DFT results

We ran EAM (force field) on Ni2Cu3 (C2/m) and found that its compression modulus is 155 GPa.
When Ba5SrGaBiO2 (Pmm2) is calculated with SevenNet-l3i5 (machine-learned potential), the Θ_D (elastic) is 158.4 K.
When In4Au (001) (Ccce) (9.6 Å film) is calculated with PBE+D3(BJ) (remark: doubtful: it includes the strain energy of another functional's geometry), the surface energy is 0.86 J/m2.
We ran RPBE on SnSi2Ge3 (100) (I-4m2) (6.1 Å film, hydrogen-capped) and found that its calculated bandgap is 1.18 eV.
When the (11-20) surface of TaWN2 (P3m1) (6.1 Å film) is calculated with DFT (PBEsol), the valence band maximum below the vacuum level is 3.96 eV.
When Ge5Si (010) (Imm2) (18.0 Å film, hydrogen-capped) is calculated with DFT (PBE), the electron affinity (EA) is 3.79 eV.
We ran DFT (PBE) on Ta2ZrSi6 (C222) and found that its Θ_D (elastic) is 555.0 K.
When the (11-20) surface of Zn5SSe2Te2 (R3m) (4.1 Å film) is calculated with AM05, the calculated min. direct gap is 3.055 eV.
When Sn2GeSeTe2 (11-20) (P3m1) (4.3 Å film) is calculated with HSE06@PBE, the valence band maximum below the vacuum level is 5.03 eV.
We ran PET-OMat-S (machine-learned potential) on neutral Cu at an interstitial site (Cu_i) in ordered Si0.5Ge2.5N4 (Pm) (28-atom cell, from the pure elements) and found that its defect formation enthalpy ΔH_f is 2.09 eV.
We ran PBEsol+D3 on SnP (110) (I4mm) (13.5 Å film) (remark: doubtful: it includes the strain energy of another functional's geometry) and found that its surface energy is 0.84 J/m2.
When a vanadium atom occupying a Hf lattice site in cubic HfSrO3 (Pm-3m) (1 in 8) is calculated with r2SCAN meta-GGA (remark: doubtful: the cell's symmetry or starting geometry may have kept it from a lower structure), the average nearest-neighbor distance at the 6-coordinate dopant site is 1.968 Å.
When Mg6As2PBr3 (R32) is calculated with DFT (PBEsol), the crystal density is 3.113 g cm⁻³, the mean nearest-neighbour distance is 2.657 Å, the lattice constant a is 8.038 Å, the unit-cell parameter c is 16.19 Å, the mean separation ⟨d⟩ between phosphorus and its 5 closest neighbors is 2.631 Å and the mean separation ⟨d⟩ between arsenic and its 5 closest neighbors is 2.715 Å.
When ordered ZnSe0.5S0.5 (P3m1) is calculated with PET-MAD-S 1.6 (machine-learned potential), the volume per atom is 21.2 Å³ per atom.
When ordered PbSe0.5Te0.5 (001) (P-1) (21.8 Å film) is calculated with DFT (PBEsol), the surface energy is 0.39 J/m2.
Experimentally, bulk In2O3 (rhombohedral (corundum-type), from the matched diffraction card and hexagonal indexing, R-3c) has an optical gap of 3.08 eV (powder, UV-visible absorption). We ran HSE06@PBE on corundum-type In2O3 (0001) (R-3c) (4.9 Å film) and found that its calculated bandgap is 2.69 eV.
We ran HSE06 hybrid DFT on GaAl2As3 (Cmc21) (remark: doubtful: it includes the strain energy of another functional's geometry) and found that its excess enthalpy over a mechanical mixture of P63mc GaAs and P63mc AlAs is 1.867 meV/atom.
In the lab, AgGaSe2 (I-42d) shows a volume of 24.42 Å³/atom (diffraction). When chalcopyrite AgGaSe2 (I-42d) is calculated with DFT (PBEsol), the volume per atom is 25.0 Å³ per atom.
We ran r2SCAN meta-GGA on Ga6N3P2As (P3m1) and found that its lattice constant a is 3.543 Å and its unit-cell parameter c is 17.61 Å.
When SbPbAsO6 (P312) is calculated with DFT (PBE) (remark: without LO-TO splitting), the highest Γ-point phonon frequency is 647 cm-1.
As measured, SiO2 (amorphous) has an ionisation energy of 9.4 eV. We ran HSE06@PBE on the (110) surface plane of stishovite (SiO2) (11.8 Å film) and found that its valence band maximum below the vacuum level is 9.34 eV.
When Sn2SeO3 (R-3m) is calculated with LAK, the calculated maximum bandgap in the neighbourhood of the Fermi energy is 2.361 eV and the calculated energy gap between occupied and unoccupied states is 2.361 eV.
We ran PBEsol+D3(BJ) on Cu3Au-type Ag3Au (111) (9.4 Å film) and found that its work function Φ is 4.71 eV.
When a neutral Al vacancy defect (VAl) in AlGa2InO6 (R3) (40-atom cell) is calculated with DFT-LDA, the average outward breathing displacement of the defect's nearest neighbours is 0.204 Å and the maximum displacement of a host atom from its unrelaxed position is 0.330 Å.